Formula; Space group; Method; Result; lab value
manganese(II) bromide; R-3m; r2SCAN+U+rVV10; largest sphere-integrated spin magnetisation 4.57 Bohr magnetons; MnBr2 (trigonal, P-3m1): ordered moment = 5 μB (for Mn, 1.35 K)
NbMoSe4; P-6m2; r2SCAN+rVV10; largest sphere-integrated spin magnetisation 0.48 Bohr magnetons; -
Re2NS2Cl11; C2/c; r2SCAN+rVV10; "largest sphere-integrated spin magnetisation 1.31 Bohr magnetons; energy of the lowest competing magnetic order relative to the lowest altermagnetic order -1.9 meV per magnetic atom"; -
Cu3(AsF6)F6; Im-3m; r²SCAN; largest sphere-integrated spin magnetisation 0.87 Bohr magnetons; -
La5Co2Sn; I4/mcm; r²SCAN; "largest sphere-integrated spin magnetisation 1.16 Bohr magnetons; energy of the lowest competing magnetic order relative to the lowest altermagnetic order -23 meV per magnetic atom"; -
Ac3Al2VO9; P-3m1; r2SCAN+U; largest sphere-integrated spin magnetisation 1.51 Bohr magnetons; -
ScTiGe; P4/nmm; r²SCAN; largest sphere-integrated spin magnetisation 0.68 Bohr magnetons; -
V3IrPt2; P4/mmm; r²SCAN; largest sphere-integrated spin magnetisation 1.01 Bohr magnetons; -
CsNaRuBr6; C2; r2SCAN+rVV10; largest sphere-integrated spin magnetisation 1.39 Bohr magnetons; -
Ag2FeGaO4; P-3m1; r2SCAN+U; largest sphere-integrated spin magnetisation 3.99 Bohr magnetons; -
CoRuO4; P21/c; r2SCAN+U; "largest sphere-integrated spin magnetisation 2.83 Bohr magnetons; energy of the lowest competing magnetic order relative to the lowest altermagnetic order -13 meV per magnetic atom"; -
Cs3Fe2S4; Pnma; r2SCAN+rVV10; "largest sphere-integrated spin magnetisation 3.36 Bohr magnetons; energy of the lowest competing magnetic order relative to the lowest altermagnetic order -3.0 meV per magnetic atom"; -
AgScPaS4; Imma; r²SCAN; "largest sphere-integrated spin magnetisation 0.90 Bohr magnetons; energy of the lowest competing magnetic order relative to the lowest altermagnetic order -2.1 meV per magnetic atom"; -
copper chromium disulfide; P3m1; r²SCAN; largest sphere-integrated spin magnetisation 2.80 Bohr magnetons; CuCrS2 (R3m): ordered moment = 2.37 μB (for Cr, by neutron diffraction)
CsMo4O4(P3O10)(P2O7)2; P-1; r2SCAN+U; largest sphere-integrated spin magnetisation 0.44 Bohr magnetons; -
Ca2TaVO6; P21/c; r2SCAN+U; "largest sphere-integrated spin magnetisation 1.50 Bohr magnetons; energy of the lowest competing magnetic order relative to the lowest altermagnetic order -6.0 meV per magnetic atom"; -